Simulation summary

Br2FrK [R-3m]
functional: GGA-PBEsol
bulk modulus B_0: 13 GPa

BaClHO [P6_3mc]
functional: r2SCAN+D3(BJ)
ΔE_f: -2.38 eV atom⁻¹
experimental value: BaCl2Ba(OH)2 (phase not stated): formation enthalpy -1824.4 kJ/mol (298 K)

B2 CuPd
functional: r²SCAN
cell length a: 2.980 Å
density ρ: 10.67 g/cm^3
average nearest-neighbor distance: 2.581 Å
Pd–neighbour distance averaged over the 8 closest atoms: 2.581 Å
experimental value: a = 2.99 Å (CsCl type)

GaAlPSb [Pmm2]
functional: r²SCAN
volume: 24.5 A^3/atom

O3Sr2Zn [Immm]
functional: r2SCAN+rVV10
ΔE_f: -2.51 eV atom⁻¹

ordered In0.5Al0.25Ga0.25Se [I-42m]
functional: BEEF-vdW
ΔE_f: -0.62 eV atom⁻¹

ordered Sc0.75Ga0.25N [Pmmn]
functional: GGA-PBEsol
lowest Γ-point phonon frequency excluding acoustic modes (imaginary reported as negative): -38.99 cm^-1

ordered YFe2Si1.5Ge0.5 [Amm2], -2.4% biaxial strain in the (001) plane
functional: DFT-LDA
DOS within ~0.2 eV of E_F: 0.994 states/eV per atom

F6GeHg [R-3]
functional: vdW-DF2
ΔE_f: -2.12 eV atom⁻¹

Br6Cu2Mo [R-3]
functional: DFT-LDA
DOS within ~0.2 eV of E_F: 0.511 states/eV per atom
spin polarisation near the Fermi level: 99.60 %
highest spin magnetic moment among all atomic sites: 1.673 μ_B

IrO4Rb4 [C2/m]
functional: r²SCAN
volume: 21.4 A^3/atom

GeSb3 [R-3m]
functional: HISS
lowest Γ-point phonon frequency excluding acoustic modes (imaginary reported as negative): 51.07 cm^-1

CS2 (carbon disulfide) [Cmce]
functional: rev-vdW-DF2
volume: 25.1 A^3/atom

Ca2Ir [Fm-3m]
functional: HSE
calculated energy gap: 0.00 eV

CSiTi2 [P6_3/mmc]
functional: HISS
lowest Γ-point phonon frequency excluding acoustic modes (imaginary reported as negative): 128.0 cm^-1

Bi2O2Se (bismuth oxyselenide) [I4/mmm], +2% biaxial strain in the (100) plane
functional: HISS
volume: 18.6 A^3/atom
experimental value: unstrained Bi2O2Se (I4/mmm): volume 18.49 Å³/atom (diffraction)

CLaSn [P4/nmm]
functional: MS2
ΔE_f: 0.30 eV atom⁻¹

FeMnNi10 [C2/m]
functional: MEAM (force field)
volume: 11.2 A^3/atom

CaH6Mg2 [P4/mmm]
functional: r²SCAN
harmonic average of the effective mass of holes over crystal directions: 0.614 mₑ

NbSe4Tl3 [I-43m]
functional: HSE
calculated energy gap: 2.88 eV

CaF6Ge [Fm-3m]
functional: TM
remark: doubtful
harmonic average of the effective mass of holes over crystal directions: 4.470 mₑ

ordered Na0.5Li0.5Cl0.5I0.5 [Cc]
functional: GGA-PBEsol
maximum zone-centre vibrational frequency of the computational cell: 373.2 cm^-1
excess enthalpy over a mechanical mixture of I-42d Li2ClI and I-42d Na2ClI: -4.597 meV per atom

ordered LiTaSe0.5S1.5 [P3m1]
functional: AM05
effective mass of electrons: 0.48 mₑ

AgCa2NSr [P4/mmm]
functional: LAK
volume: 25.8 A^3/atom